Simulation summary

CuBC4N4 in P-43m, -4.5% uniaxial strain along [001], other dimensions held by HSE06 hybrid DFT → computed Eg (direct) 4.987 eV, strain energy 6.724 meV atom⁻¹, uniaxial stress (tension positive) -3.050 GPa
BiAl2NaO6 in R3, No. 146, in the NaTi2BiO6 lattice by HISS → computed Eg (direct) 2.494 eV
Al5P2As2Sb in R3m, at 1.5 GPa by DFT (PBEsol) → computed Eg (direct) 0.771 eV
AgSr2LiAs2 in P-6m2, No. 187 by HSE06 hybrid DFT → computed Eg (direct) 0.977 eV, hole conductivity effective mass (directional harmonic mean) 0.135 m0
Ge2BiGaTe5 in Cm, No. 8 by HSE06 hybrid DFT → computed Eg (direct) 0.925 eV, hole conductivity effective mass (directional harmonic mean) 0.267 m0
TiSnO4 in I-4m2, +4.5% biaxial strain in the (001) plane, other dimensions held by r2SCAN meta-GGA → computed Eg (direct) 2.794 eV
SnCoNb half-Heusler by DFT-LDA → computed Eg (direct) 1.321 eV
YHBrI in P63mc, No. 186, under an applied pressure of 3 GPa by GW (G₀W₀@HSE06) → computed Eg (direct) 5.043 eV
Al6P5As in P-4m2, No. 115, uniaxial strain ∥ [001]: -1.6% by DFT (PBEsol) → computed Eg (direct) 1.262 eV
AlGaInN3 in P3m1, No. 156, under uniaxial strain of +2% in the [0001] direction, other dimensions fixed by r2SCANh → computed Eg (direct) 1.682 eV
w-BN in P63mc, +1% biaxial strain in the (11-20) plane, other dimensions held by HSE06 hybrid DFT → computed Eg (direct) 9.814 eV [observed: BN (hexagonal (layered), P63/mmc): smallest direct gap 6.42 eV (film, 300 K, photocurrent excitation spectroscopy)]
NaRb2AsCl6 in Fm-3m, No. 225 by HSE06 hybrid DFT → computed Eg (direct) 4.155 eV, median energy of optical transitions 9.370 eV
Al2BP3 in P3m1, No. 156 by r2SCAN meta-GGA → computed Eg (direct) 1.563 eV
IrZrSb in F-43m, No. 216, (001) in-plane biaxial strain of -3.6% by HSE03 → computed Eg (direct) 2.312 eV [observed: unstrained IrZrSb (F-43m): smallest direct gap 1.9 eV (powder, diffuse reflectance)]
AgRbSe in P63/mmc, No. 194, in the RbAgS lattice by GW (G₀W₀@HSE06) → computed Eg (direct) 1.330 eV
Zn2Sb2O7 in C2/c by DD-RSH-CAM+SOC → computed Eg (direct) 5.430 eV
AlY3As4 in R3m, No. 160 by HSE06 hybrid DFT → computed Eg (direct) 1.908 eV
strontium aluminate in C2, No. 5 by DD-RSH-CAM → computed Eg (direct) 8.433 eV [observed: SrAl2O4 (P21): optical gap 6.5 eV (onset of fundamental absorption in VUV spectra)]
strontium magnesium fluoride in I41/a, No. 88 by HISS → computed Eg (direct) 10.25 eV
TiRb2Br4Cl2 in I4/mmm, No. 139 by HSE06 hybrid DFT → computed Eg (direct) 2.571 eV
Cs2K2BeAs2 in R-3m by r2SCAN+D3(BJ) → computed Eg (direct) 1.322 eV
SrAgSCl in P4/nmm, +2.4% uniaxial strain along [001], other dimensions held by HSE06 hybrid DFT → computed Eg (direct) 2.073 eV
AgCu3Ba2O4 in C2/m, No. 12, uniaxial strain ∥ [010]: -2% by r2SCAN meta-GGA → computed Eg (direct) 1.906 eV
In6WO12 in R-3, +3% biaxial strain in the (0001) plane by DFT (PBEsol) → computed Eg (direct) 1.962 eV
GePb2Te3 in P-3m1 by HSE06 hybrid DFT → computed Eg (direct) 1.028 eV, isotropic shear modulus μ (Hill approximation) 31.43 GPa, Hill-averaged Young's modulus 76.54 GPa, elastic constant C11 84.14 GPa, elastic constant C12 16.83 GPa, elastic constant C13 32.86 GPa
AlBAs2 in R3m, No. 160, (0001) in-plane biaxial strain of -1% by PBEsol0 → computed Eg (direct) 2.012 eV
ScInAl2N4 in C2/m, +2% biaxial strain in the (001) plane, other dimensions held by LAK → computed Eg (direct) 2.639 eV
HfZnN2 in P3m1, No. 156, under an applied pressure of 15 GPa by PBEsol+SOC → computed Eg (direct) 2.845 eV
Sn2PtS5Se in P3m1, No. 156 by HISS → computed Eg (direct) 2.024 eV
MgCd3S2Te2 in R3m, No. 160 by BEEF-vdW → computed Eg (direct) 0.162 eV
Al5GaSb6 in Pmm2, No. 25 by TASK → computed Eg (direct) 1.983 eV
TiIn2ZnO6 in R3, No. 146, uniaxial strain ∥ [0001]: -4.5% by r2SCANh → computed Eg (direct) 3.975 eV